Compound & Symmetry & System & expt. & Functional & Result \\
\hline
Fe₂MoB₄ & No. 71 & - & a = 2.984, b = 3.128, c = 12.7 Å (diffraction, on the paper's own axes) & DFT-PBEsol & lattice constant a 2.960 Å; lattice constant b 3.060 Å; lattice constant c 12.49 Å; density 7.363 g/cm³; mean distance to the nearest neighbour 1.930 Å; shortest distance between two atoms 1.778 Å \\
GaS & - & ultrathin sheet & - & DFT-PBEsol & lattice constant a 3.588 Å; height between the outermost atoms 4.651 Å \\
V₂CuO₆ & No. 2 & - & a = 9.168, b = 3.543, c = 6.478 Å (triclinic, crystal structure determination, on the paper's own axes) & DFT-PBEsol & lattice constant a 3.587 Å; lattice constant b 4.967 Å; lattice constant c 6.729 Å; density 3.811 g/cm³; mean distance to the nearest neighbour 1.731 Å; shortest distance between two atoms 1.656 Å \\
TiNbS4 & Cmmm & N substituting for S (next to 2 Nb and 1 Ti), 1 in 16 & - & DFT-PBEsol & lattice constant a 8.262 Å; lattice constant b 8.341 Å; lattice constant c 3.317 Å; mean distance from the doped site to its 3 nearest neighbours 1.991 Å; change in volume per atom -1.668 % \\
CuAu-type GaInAs₂ & - & zinc substitutional on gallium (ZnGa), 1-in-8 replacement & - & DFT-PBEsol & lattice constant a 4.145 Å; lattice constant c 5.901 Å; mean distance from the doped site to its 4 nearest neighbours 2.452 Å; change in volume per atom -0.535 % \\
filled skutterudite LaOs4P12 & Im-3 & Te substituting for P, 1 in 24 & - & DFT-PBEsol & lattice constant a 8.131 Å; mean distance from the doped site to its 4 nearest neighbours 2.516 Å; change in volume per atom 2.201 % \\
TlCsClBr & No. 99 & - & - & DFT-PBE & lattice constant a 4.855 Å; lattice constant c 7.305 Å; density 4.364 g/cm³; mean distance to the nearest neighbour 3.210 Å; shortest distance between two atoms 2.967 Å \\
K2PtCl4 & P4/mmm & Pd substituting for Pt, 1 in 4 & - & DFT-r2SCAN & lattice constant a 7.045 Å; lattice constant c 4.115 Å; mean distance from the doped site to its 4 nearest neighbours 2.320 Å; change in volume per atom 0.045 % \\
α-Ti & P63/mmc & - & a = 2.95, c = 4.69 Å (hcp, 293 K, derived from rounded cell volume and c/a), density = 4540 kg/m³, or 4.54 g/cm³ (at STP) & DFT-PBE & lattice constant a 2.934 Å; lattice constant c 4.640 Å; density 4.596 g/cm³; mean distance to the nearest neighbour 2.873 Å; mean distance from Ti to its 12 nearest neighbours 2.903 Å \\
Sc2ZnO4 & R3m & - & - & DFT-PBEsol & lattice constant a 3.359 Å; lattice constant c 25.98 Å \\
ZnCdSSe & No. 25 & +2% (010) epitaxial strain, {100} in tetragonal indexing & - & DFT-PBE & lattice constant a 4.059 Å; lattice constant b 4.156 Å; lattice constant c 6.004 Å \\
SnGe₄Si & No. 156 & phosphorus substitutional on tin (PSn), 1-in-4 replacement & - & DFT-PBEsol & lattice constant a 4.064 Å; lattice constant c 9.934 Å; mean distance from the doped site to its 4 nearest neighbours 2.420 Å; change in volume per atom -2.337 % \\